Computed values

Q: What does HSE06 give for Sr₂AgAu₄Sb₃ (P-4m2, No. 115)?
A: The electronic density of states near the Fermi level (within about 0.2 eV) is 0.245 states/eV per atom.

Task: estimate the PBEsol result for AgHg2BSe4 (I-4) (+1.6% biaxial strain in the (001) plane) (remark: without LO-TO splitting).
Answer: maximum zone-center phonon frequency (no LO-TO splitting) 531 cm^-1

Q: What does r2SCAN give for KNaSbH (P3m1)?
A: The a-axis length is 5.401 Å, the lattice parameter c is 4.632 Å, the density ρ is 2.623 g/cm3, the mean NN distance is 2.444 Å and the mean nearest-neighbor distance dNN(Sb) is 1.743 Å.

Q: What does sX-LDA give for Sc₂O₂S (P-3m1, No. 164)?
A: The calculated band gap Eg is 2.93 eV.

Q: What does r2SCAN give for Nb₄VCN₄ (P-6m2, No. 187)?
A: The average volume per atom is 10.5 Å³ per atom.

Task: estimate the MS-B86bl result for GeO₂ (Pnma, No. 62).
Answer: average volume per atom 10.4 Å³ per atom
When GeO2 (P42/mnm) is measured, the volume is 9.26 Å³/atom (diffraction).

Q: What does rVV10 give for In3AlS6 (Cm)?
A: The lowest zone-center optical phonon frequency (negative if imaginary) is -41.01 cm^-1.

Task: estimate the MS-PBEl result for NbCu2 (P6/mmm).
Answer: heat of formation -0.03 eV/atom

Q: What does r2SCAN give for TiPdRhGa (I-4m2, No. 119) (remark: doubtful)?
A: The ab-plane electron-phonon resistivity at 300 K is 61.10 uOhm cm, the phonon-induced electrical resistivity in the c direction at 300 K is 24.84 uOhm cm, the electron-phonon interaction constant lambda is 0.160 and the mean free path le of conduction electrons at 300 K is 11.32 nm.

Task: estimate the vdW-DF-cx result for HfZrCS (R3m).
Answer: heat of formation -1.53 eV/atom

Q: What does PET-OMAD-S (machine-learned potential) give for TaIrRhAl (I-4m2, No. 119)?
A: The lowest zone-center optical phonon frequency (negative if imaginary) is 125.4 cm^-1.

Task: estimate the HSE06+D3(BJ) result for Sb₂Se₂Te (R-3m, No. 166) (-3% [11-20] uniaxial strain, lateral dimensions fixed).
Answer: calculated minimum direct band gap 0.309 eV, total energy per atom referenced to zero strain 8.171 meV atom⁻¹ and applied uniaxial stress (σ > 0 for tension) -3.287 GPa

Q: What does r2SCAN give for BeCd3SeTe3 (R3m)?
A: The density ρ is 5.464 g/cm3, the mean NN distance is 2.650 Å, the a-axis length is 4.403 Å, the lattice parameter c is 43.87 Å and the average Be-site bond length (4 nearest neighbors) is 2.553 Å.

Q: What does MACE-MPA-0 (machine-learned potential) give for Sr₂Al₃Ge (R-3m, No. 166)?
A: The bulk modulus K is 47 GPa.

Task: estimate the PBEsol result for Rh₂CdIn (P4/mmm, No. 123).
Answer: average volume per atom 16.0 Å³ per atom

Task: estimate the optB88-vdW result for La₂CoNiO₆ (R-3, No. 148).
Answer: electronic density of states near the Fermi level (within about 0.2 eV) 0.662 states/eV per atom, degree of spin polarisation around EF -55.81 % and maximum spin magnetic moment on a single atom 0.956 μB

Q: What does r2SCAN give for AlGa (R-3m)?
A: The ρλ figure of merit for basal-plane transport is 5.123 10⁻¹⁶ Ω m².

Task: estimate the r2SCAN+rVV10 result for Cs₂SrMnBr₆ (Fm-3m, No. 225).
Answer: reciprocal of the direction-averaged inverse hole effective mass 0.959 m0 and maximum spin magnetic moment on a single atom 4.590 μB

Task: estimate the optB86b-vdW result for NaAuPbTe₂ (P2/c, No. 13).
Answer: average volume per atom 31.7 Å³ per atom

Task: estimate the GLLB-SC result for InGa₂AlP₄ (P-42m, No. 111).
Answer: calculated minimum direct band gap 2.363 eV

Task: estimate the HSE06 result for Rb₂SeCl₄IBr (I4mm, No. 107) (remark: doubtful: it includes the strain energy of another functional's geometry).
Answer: ΔH_mix relative to Rb₂SeCl₄Br₂ (I4/mmm) and Rb₂SeCl₄I₂ (I4/mmm) 3.397 meV atom⁻¹

Task: estimate the r2SCAN+D3(BJ) result for Rb₂TeO₂F₄ (I4/m, No. 87).
Answer: average volume per atom 18.4 Å³ per atom

Task: estimate the r2SCAN result for GaAl₄N₅ (Immm, No. 71).
Answer: largest Ga–ligand distance in the first coordination shell 2.082 Å

Q: What does BLYP give for LaNiRuSi₂ (I-4m2, No. 119)?
A: The calculated band gap Eg is 0.00 eV.

Task: estimate the PBEsol result for elpasolite Cs₂KScCl₆.
Answer: heat of formation -2.17 eV/atom

Task: estimate the PBEsol result for GdSiO (C2/m, No. 12) (+1% uniaxial deformation along [11-20]).
Answer: largest Si–ligand distance in the first coordination shell 2.406 Å and strain averaged over the two transverse directions -0.271 %

Q: What does PBEsol give for cubic antiperovskite Mg₃NAs (at 10 GPa)?
A: The lowest zone-center optical phonon frequency (negative if imaginary) is 178.1 cm^-1.

Q: What does AM05 give for Pb6S5 (C2/m) (+2% biaxial strain in the (001) plane)?
A: The electronic density of states near the Fermi level (within about 0.4 eV) is 0.188 states/eV per atom.

Task: estimate the HSE06 result for InGaPSb (P3m1) (+2.25% shear strain between [0001] and [1-100]).
Answer: lowest zone-center optical phonon frequency (negative if imaginary) 49.08 cm^-1

Task: estimate the PBEsol result for Sr₃MgO (Pm-3m, No. 221).
Answer: resistivity ρ at 300 K 40.0 uOhm cm

Task: estimate the PBEsol result for Ba₃LaC₄ (I4/mmm, No. 139).
Answer: stiffness matrix element C44 27.53 GPa, Poisson's ratio (Hill) 0.312, polycrystalline P-wave velocity 3.731 km s⁻¹, polycrystalline transverse sound velocity 1.951 km s⁻¹ and ΘD (elastic) 231.2 K

Task: estimate the mBEEF result for TeSe₂ (C2, No. 5).
Answer: calculated minimum direct band gap 0.977 eV